Computed values

According to r²SCAN, WPt2Ni [Pmmm] has a volume of 14.1 Å³ per atom.

According to DFT-LDA, Pb4SSe2Te [Cmmm] has a volume of 28.5 Å³ per atom.

According to r2SCAN+rVV10, SnMoTe4 [P-6m2] has a volume of 28.4 Å³ per atom.

According to PET-OMAD-S (machine-learned potential), NaRb2TlF6 [R-3] ((0001) in-plane biaxial strain of -0.75%) has a volume of 17.1 Å³ per atom.

At the SevenNet-l3i5 (machine-learned potential) level, KNbO3 [P4mm] (-2% uniaxial strain along [001]) shows a volume of 13.5 Å³ per atom. Experimentally, unstrained KNbO3 (P4mm) has a volume of 12.98 Å³/atom (diffraction).

According to HSE, ScCdGaAl [Pmmm] has a volume of 18.6 Å³ per atom.

At the AM05 level, GeSiCSn [R3m] shows a volume of 18.4 Å³ per atom.

At the TM level, HfCoNiSi3 [R3m] shows a volume of 14.2 Å³ per atom.

At the HSE level, HfTiSnO6 [P312] shows a volume of 11.4 Å³ per atom.

At the PET-OMAD-S (machine-learned potential) level, Hg3Zn3Se5Te [P3m1] shows a volume of 26.4 Å³ per atom.

At the r²SCAN level, Sc4TiVPt6 [C2/m] shows a volume of 16.9 Å³ per atom.

According to r2SCAN-L, Au4CuGaAs [P4/mmm] has a volume of 18.1 Å³ per atom.